Simulation summary

When B2 RuGa in Pm-3m, #221 (+0.75% biaxial strain in the (001) plane) is calculated with TM, the volume per atom is 13.6 Å³/atom. In the lab, unstrained RuGa (Pm-3m) shows a volume of 13.64 Å³/atom (diffraction).

When Rh₄NiAg₅ in P3m1, #156 is calculated with r2SCAN, the formation energy is 0.17 eV per atom.

When Ge₆Si₃C in R3m, #160 is calculated with PET-MAD-S 1.6 (machine-learned potential), the bulk modulus is 84 GPa.

When FeCoPd₆ in P4/mmm, #123 is calculated with PET-OMat-S (machine-learned potential), the bulk modulus is 144 GPa.

We ran HSE06 on Mn₄Ni₅ in I4/mmm, #139 (remark: not the ground state) and found that its net magnetic moment μ is 2.20 Bohr magnetons per atom.

When ReNi₄ in I4/m, #87 is calculated with HSE06 (remark: without LO-TO splitting), the highest Γ-point phonon frequency is 288 cm-1.

We ran PBEsol on CrAu₅ in C2/m, #12 (-1% uniaxial strain along [001]) and found that its largest Au–ligand distance in the first coordination shell is 2.907 Å and its average lateral strain is 0.373 %.

When LaPt₄CuGa₂ in R-3m, #166 is calculated with PBEsol, the N(E) within ~0.2 eV of EF is 0.396 states/eV per atom.

We ran r2SCAN on Zr₃O in P6₃22, #182 (at 20 GPa) and found that its cell length a is 5.439 Å, its cell parameter along the c axis is 5.003 Å, its ρ_calc is 7.504 g/cm³, its mean NN distance is 2.198 Å, its minimum distance from Zr to its nearest neighbors is 2.198 Å and its largest Zr–ligand distance in the first coordination shell is 2.198 Å. As measured, Zr3O (P6322) has a = 5.617, c = 5.185 Å (powder, doped, neutron diffraction).

We ran r²SCAN+D3(BJ)-ATM on tetragonal Y₂Ge₂O₇ and found that its formation energy is -2.88 eV per atom.

When Br in Cmce (at 1 GPa) is calculated with rVV10 (remark: doubtful), the hole eff. mass (directional harmonic avg.) is 0.344 m_0.

When Ca₅CrSe₆ in C2/m, #12 is calculated with MACE-MPA-0 (machine-learned potential), the VRH shear modulus G is 29.85 GPa, the Young's modulus E in the Hill approximation is 74.66 GPa, the Hill-averaged Poisson ratio is 0.251, the longitudinal wave velocity of the polycrystalline aggregate is 4.768 km/s, the transverse elastic wave velocity in the polycrystal is 2.751 km/s and the elastic Debye temperature θD is 309.0 K.

When Ir₂PbB₂ in I4/mmm, #139 is calculated with PET-OMAD-S (machine-learned potential), the bulk modulus is 157 GPa.

We ran HSEsol on Nb₂CoAl₄ in Cm, #8 (spins alternating (110) planes) and found that its calculated band gap Eg is 0.00 eV.

When Hf₃GaC in Cmcm, #63 is calculated with HSE06, the N(E) within ~0.2 eV of EF is 0.392 states/eV per atom.

We ran PBEsol on CoGaGe in Pnma, #62 (-1.5% biaxial strain in the (001) plane) and found that its N(E) within ~0.4 eV of EF is 0.585 states/eV per atom, its energy relative to the unstrained structure is 3.719 meV/atom and its ⟨σ∥⟩ (tension positive) is -2.896 GPa.